Calculated properties

- InScN2 in P4/mmm: PET-MAD-S 1.6 (machine-learned potential) (remark: without LO-TO splitting) highest Γ-point phonon frequency 518 cm^-1
- InAlPSb in Pmm2, -2% biaxial strain parallel to (001): DFT-PBE (remark: without LO-TO splitting) highest Γ-point phonon frequency 367 cm^-1
- TaIrO4 in P21/c: MACE-MPA-0 (machine-learned potential) (remark: without LO-TO splitting) highest Γ-point phonon frequency 678 cm^-1
- Ce2RuAlO6 in I4/m: MACE-MPA-0 (machine-learned potential) (remark: without LO-TO splitting) highest Γ-point phonon frequency 685 cm^-1
- tetragonal BaTiO3 in P4mm, +1% axial strain in the [001] direction: MACE-MPA-0 (machine-learned potential) (remark: without LO-TO splitting) highest Γ-point phonon frequency 568 cm^-1 [measured: unstrained BaTiO3 (P4mm): highest zone-centre phonon = 515 cm⁻¹ (single crystal, Raman)]
- SiSn in F-43m: DFT-PBE (remark: without LO-TO splitting) highest Γ-point phonon frequency 334 cm^-1
- Fe2CoPtB2 in Pma2: PET-OMat-S (machine-learned potential) (remark: without LO-TO splitting) highest Γ-point phonon frequency 524 cm^-1
- NbZrTi2Si4 in Pmmm: PET-MAD-S 1.6 (machine-learned potential) (remark: without LO-TO splitting) highest Γ-point phonon frequency 395 cm^-1
- sylvanite AuAgTe4, +0.75% axial strain in the [010] direction: DFT-r2SCAN (remark: without LO-TO splitting) highest Γ-point phonon frequency 170 cm^-1 [measured: unstrained AuAgTe4 (P2/c): highest zone-centre phonon = 158 cm⁻¹ (300 K, polarized Raman)]
- Ni4GeSi3 in R3: DFT-PBE (remark: without LO-TO splitting) highest Γ-point phonon frequency 365 cm^-1
- hcp Y in P63/mmc, +1.2% biaxial strain parallel to (0001): PET-OMat-S (machine-learned potential) (remark: without LO-TO splitting) highest Γ-point phonon frequency 149 cm^-1
- w-BN: DFT-PBEsol (remark: without LO-TO splitting) highest Γ-point phonon frequency 1119 cm^-1 [measured: BN (hexagonal, P63/mmc): highest zone-centre phonon = 1370 cm⁻¹ (Lorentz oscillator parameters from literature infrared data)]
- ZrTe2, 2D form, biaxially strained in plane by +1.5%: revPBE (remark: without LO-TO splitting) highest Γ-point phonon frequency 201 cm^-1
- LaPd3Se4 in Pm-3n: DFT-PBE (remark: without LO-TO splitting) highest Γ-point phonon frequency 224 cm^-1
- InGaAl2N4 in P-42m: DFT-PBEsol (remark: without LO-TO splitting) highest Γ-point phonon frequency 667 cm^-1
- Li2IrCd in F-43m, fixed Li2IrGa cell: DFT-PBEsol (remark: without LO-TO splitting) highest Γ-point phonon frequency 455 cm^-1
- B2 CoAl, +0.75% axial strain in the [001] direction: DFT-PBEsol (remark: without LO-TO splitting) highest Γ-point phonon frequency 340 cm^-1
- In2GaAsSb2 in Imm2, +3.6% biaxial strain parallel to (010): DFT-PBEsol (remark: without LO-TO splitting) highest Γ-point phonon frequency 202 cm^-1
- CaCdBr4 in P2/m, +3% uniaxial strain along [001]: PBE+D3(BJ) (remark: without LO-TO splitting) highest Γ-point phonon frequency 224 cm^-1
- B1 YN: DFT-r2SCAN (remark: without LO-TO splitting) highest Γ-point phonon frequency 205 cm^-1
- PdNi3Ge4 in Pm: MACE-MPA-0 (machine-learned potential) (remark: without LO-TO splitting) highest Γ-point phonon frequency 250 cm^-1
- PbZnSeTe in R3m: DFT-PBE (remark: without LO-TO splitting) highest Γ-point phonon frequency 185 cm^-1
- D022 TiAl3, -1.6% axial strain in the [110] direction: DFT (LDA) (remark: without LO-TO splitting) highest Γ-point phonon frequency 382 cm^-1
- LaYAl2O6 in R32, +3.6% axial strain in the [11-20] direction: DFT-PBEsol (remark: without LO-TO splitting) highest Γ-point phonon frequency 734 cm^-1